Simulation summary

crystal & space group & theory & result & experiment \\
\hline
AgSbSe₂ (silver antimony selenide) & I4₁/amd & r2SCAN & band centre from the Fermi level (filled shells, Se 4p) -3.35 eV & - \\
CsTlBeF₄ & P2₁/m & HSE06 & calculated band gap 5.25 eV & - \\
RbAgCoBr₅ & C2/c & r2SCAN+U+rVV10 & hole mass (along c) 0.48 m_e; hole mass (normal to the bc plane) 33 m_e & - \\
Fr₂KMoCl₆ & Fm-3m & r2SCAN+U+rVV10 & electron effective mass 1.40 electron masses & - \\
rock-salt PbTe & Fm-3m & r2SCAN+rVV10 & electrons per atom (filled shells, Pb 6s) 1.9; band centre from the valence band top (filled shells, Pb 6s) -7.61 eV; electrons per atom (filled shells, Pb 6p) 1.8; electrons per atom (filled shells, Te 5s) 1.8; band centre from the valence band top (filled shells, Te 5s) -10.68 eV; electrons per atom (filled shells, Te 5p) 4.4 & - \\
CrNi₂Ir & I-4m2 & r2SCAN & mean Bader charge (Cr) 0.98 e; mean Bader charge (Ni) -0.05 e; mean Bader charge (Ir) -0.89 e & - \\
PbCd(BO3)2 & R-3 & r2SCAN & electron effective mass 0.54 electron masses & - \\
Y3ONTe2 & Pnma & r2SCAN shifted to the HSE06 gap & refractive index at 589 nm (along a) 2.90; refractive index at 589 nm (along b) 3.53; refractive index at 589 nm (along c) 2.85 & - \\
MgNiGe & Pnma & r2SCAN & volume 14.9 Å³ per atom & volume 15.25 Å³/atom (293 K, diffraction) \\
Mn23FeO32 & P-1 & r2SCAN+U shifted to the HSE06 gap & refractive index at 589 nm (at 39° from a) 2.06; refractive index at 589 nm (at 51° from a) 2.39; refractive index at 589 nm (at 34° from c) 2.43 & - \\
SnVF₄ & Cmmm & r2SCAN+U & electron density of states mass 1.2 m_e; effective density of conduction states at 300 K 3.2e+19 per cm³; distance to the next conduction band of its spin 1.84 eV; distance to the conduction bottom of the other spin 0.03 eV; hole mass 4.7 m_e; hole density of states mass 6.4 m_e & - \\
Ca₂IrBiN & P4/mmm & r2SCAN & mean Bader basin volume (Ca) 14.0 Å³; mean Bader basin volume (Ir) 27.1 Å³; mean Bader basin volume (Bi) 41.0 Å³; mean Bader basin volume (N) 13.3 Å³ & - \\
Ca₇Tl₃N₂ & Cmmm & r2SCAN & reflectance (450 nm) 39 %; reflectance (550 nm) 41 %; reflectance (633 nm) 38 %; reflectance (650 nm) 38 % & - \\
LiAc₂Pt₄Si₃ & P-4m2 & r2SCAN & interband ε2 (3 eV) 6.5; interband ε2 (5 eV) 7.9 & - \\
Ti₅TaNb₂ & Cm & r2SCAN & absorption of a small sphere in water (400 to 700 nm) 13 μm²/μm³; absorption of a small sphere in water (700 to 1350 nm) 4.7 μm²/μm³ & - \\
TiPd₂Pt₃ & Cmmm & r2SCAN & quadrupole coupling size (Pd) 72.6 MHz; highest NQR line (Pd) 21.8 MHz & - \\